DFT results

HISS predicts that a (110)-oriented RuCo2GeSi2 surface in P4mm (thickness t = 6.1 Å) (remark: doubtful: it includes the strain energy of another functional's geometry) has a surface energy γ of 1.28 J m⁻².
DFT-LDA gives a substitutional Se impurity at the Br site (site 1 of 2) in Sc4BBr3Cl2 in P-1 (1/9 substitution) (remark: doubtful: it includes the strain energy of another functional's geometry) a substitution energy E_sub of 0.79 eV.
r²SCAN predicts that a (010)-oriented YAgSnTe3 surface in P21/m (thickness t = 8.5 Å) has an E_vac − E_VBM of 5.39 eV.
OFR2 gives Mg3Y2Lu2Co2 in P2/m (remark: doubtful: it includes the strain energy of another functional's geometry) an energy relative to the composition-weighted average of Mg3Y4Co2 and Mg3Lu4Co2 in their P2/m forms of 9.649 meV per atom.
r2SCAN+rVV10 predicts that a neutral Co vacancy defect (next to 8 Co and 4 Ir) in TaIrCo6 in P4/mmm (32-atom cell, chemical potentials of the pure elements) (remark: doubtful: it includes the strain energy of another functional's geometry) has a defect formation energy of 1.87 eV.
GGA-PBEsol predicts that Ir4CuNi3 in Fmm2 has a density of states N(E) averaged over approximately E_F ± 0.4 eV of 1.272 states/eV per atom and an energy relative to the composition-weighted average of IrNi and IrCu in their Pmmn forms of 6.639 meV per atom.
r²SCAN predicts that a substitutional As impurity at the O site in zircon (ZrSiO4) (1/32 substitution) has a total magnetic moment per cell of 1 μB and a maximum site-projected spin moment of 0.333 μB.
r²SCAN gives a substitutional Pb impurity at the Ti site (site 3 of 5) in Ti5Cr2C2N5 in R3m (6.67% Pb-doped) a density of states N(E) averaged over approximately E_F ± 0.4 eV of 0.311 states/eV per atom, a spin polarisation near the Fermi level of -10.93 %, a total magnetic moment per cell of 13.15 μB and a maximum site-projected spin moment of 2.517 μB.
r²SCAN gives caesium hexafluorobromate in R-3 a mean atomic volume of 17.6 Å³/atom. In experiments on CsBrF6 (R-3), the volume is 17.48 Å³/atom (diffraction).
HSE03 predicts that Al2SiSe in I-42d has an electron effective mass of 0.35 m_e.
r²SCAN gives the (100) surface of HfTiTa2Ge2 in I4mm (7.6 Å film) an avg. NN distance r_NN of 2.699 Å, a slab thickness d between the centres of the outermost atoms of 6.099 Å and a min. internuclear distance of 2.612 Å.
DFT-LDA predicts that a substitutional S impurity at the Cl site (site 4 of 4) in W2NCl8 in P-1 (1/24 substitution) (remark: doubtful: it includes the strain energy of another functional's geometry) has a substitution energy E_sub of 1.21 eV.